Computed values

With r²SCAN, we obtain for wurtzite-stannite Cu2CdSiS4 an average volume per atom of 19.1 Å³/atom. Experimentally, it has a volume of 19.24 Å³/atom (diffraction).

Calculations on W3N5 (space group Cm, #8) with r²SCAN yield a ρ of 12.52 g/cm³ and an E_compound − E_competing phases of 38 meV atom⁻¹. In experiments on W0.6N (alloy, δ_H^IV, P63), the density is 10.63 g/cm³ (film, X-ray density from approximate composition).

Calculations on BiMoSbSe5 (space group P3, #143) with r²SCAN+rVV10 yield a ρ of 6.55 g/cm³, an E_compound − E_competing phases of 51 meV atom⁻¹ and a cohesion energy of 3.57 eV/atom.

Calculations on ZnWSiN4 (space group Pna21, #33) with r²SCAN yield an average volume per atom of 12.9 Å³/atom.

With r²SCAN, we obtain for Co3Si (space group Cmcm, #63) an enthalpy of formation of -0.23 eV/atom.

With r²SCAN+rVV10, we obtain for Cr2Se2S (space group P-1, #2) (remark: the magnetic order is undecided) a magnetic moment of 0.00 μB per atom.

Calculations on LaCr2Th2N6 (space group I4/mmm, #139) with PBEsol yield a bulk modulus K of 205 GPa.

With the learned potential PET-MAD, at its own relaxed structure and not DFT's, we obtain for silver(I) telluride (Ag2Te) (space group Cmc21, #36) a V_0 (MLIP-relaxed structure) of 23.72 Å³/atom, a ML-potential energy of formation for structures optimised with the same potential of -0.055 eV/atom and a MLIP energy above competing phases (MLIP-relaxed structures) of 42 meV atom⁻¹. When Ag2Te (P21/c) is measured, the volume is 22.61 Å³/atom (diffraction). When Ag2Te (orthorhombic) is measured, the formation enthalpy is -36 kJ/mol (298 K).

Calculations on MoAu5P4 (space group Cmc21) with r²SCAN+rVV10 yield an average volume per atom of 17.0 Å³/atom.

With r²SCAN, we obtain for K2MgGeTe4 (space group I-42m, #121) a rigidity modulus of 11 GPa and an E of 28 GPa.

With r²SCAN, we obtain for YCoSi2 (space group Immm, #71) an average volume per atom of 16.1 Å³/atom.

Calculations on Co2Cu3 (space group R-3m) with r²SCAN (remark: the magnetic order is undecided) yield a largest local moment of 1.91 μB, a μ_0M of 0.00 T, an abs((N_↑ − N_↓)/(N_↑ + N_↓)) at E_F of 0.00 % and a ferromagnetic stabilization energy relative to the lowest competing magnetic order of -4 meV per magnetic atom.

Calculations on Cd2O(OH)F (space group C2/m, #12) with r²SCAN+rVV10 yield a rigidity modulus of 22 GPa and an E of 60 GPa.

Calculations on GeSe2S (space group P3221, #154) with HSE06 yield a computed lowest direct bandgap of 2.58 eV.

Calculations on LaTa5N4 (space group I-4m2, #119) with r²SCAN yield an average volume per atom of 14.5 Å³/atom.

Calculations on Sc2Au3P4 (space group C2/m, #12) with r²SCAN+rVV10 yield a ρ of 8.67 g/cm³, a cohesion energy of 4.42 eV/atom and a total DOS at the Fermi energy of 0.446 per eV per atom.

With r²SCAN+U, we obtain for Ga2CrO5 (space group P63/mmc) an average volume per atom of 10.8 Å³/atom.

Calculations on Li3Y2InF12 (space group I41/a) with r²SCAN yield a ρ of 4.31 g/cm³, an E_compound − E_competing phases of 2 meV atom⁻¹ and a cohesion energy of 5.13 eV/atom.

Calculations on FrHgSb (space group P63/mmc) with r²SCAN+rVV10 yield a magnetic moment of 0.00 μB per atom.

With r²SCAN, we obtain for the (041) surface of Th2Fe2In (space group Cmmm) a specific surface energy of 1.21 J m⁻².

Calculations on ZnSnO (space group P3m1, #156) with r²SCAN+rVV10 yield a ρ of 6.63 g/cm³, an E_compound − E_competing phases of 85 meV atom⁻¹, a cohesion energy of 3.69 eV/atom and a total DOS at the Fermi energy of 0.15 per eV per atom.

With r²SCAN+rVV10, we obtain for SnSi2O5 (space group C2) a computed lowest direct bandgap of 0.67 eV.

Calculations on Si4ON5H (space group Cm, #8) with diffusion Monte Carlo on cohesion (with LDA's fixed nodes, against r²SCAN+rVV10) yield a diffusion Monte Carlo correction to the cohesive energy of -0.03 eV/atom.

Calculations on CuTiTaO5 (space group C2/m, #12) with r²SCAN yield a magnetic moment of 0.00 μB per atom.

With r²SCAN, we obtain for Ag2ScInTe4(102) surface (space group I-4, #82) a specific surface energy of 0.30 J m⁻².

Calculations on ReFeNi2 (space group C2/m, #12) with r²SCAN (remark: the magnetic order is undecided) yield a largest local moment of 3.30 μB, a μ_0M of 1.00 T, an abs((N_↑ − N_↓)/(N_↑ + N_↓)) at E_F of 35 % and a ferromagnetic stabilization energy relative to the lowest competing magnetic order of 0.0 meV per magnetic atom.

With r²SCAN, we obtain for BiNi4O8 (space group R-3m) an enthalpy of formation of -1.01 eV/atom.

Calculations on Au7Sn2C (space group P42/mmc, #131) with r²SCAN yield an enthalpy of formation of 0.25 eV/atom.

With r²SCAN+U, we obtain for LiNbO3-type FeInO3 (space group R3c) a ρ of 6.40 g/cm³ and an E_compound − E_competing phases of 35 meV atom⁻¹.

With r²SCAN, we obtain for infinite-layer NdNiO2 (remark: 4f moments left out) a magnetic moment of 0.00 μB per atom.

Calculations on ZnBeTe2 (space group I-42d, #122) with r²SCAN+rVV10 yield a magnetic moment of 0.00 μB per atom.

With r²SCAN, we obtain for HfTiC (space group P4/mmm, #123) a ρ of 8.92 g/cm³, an E_compound − E_competing phases of 131 meV atom⁻¹, a cohesion energy of 6.86 eV/atom and a total DOS at the Fermi energy of 0.67 per eV per atom.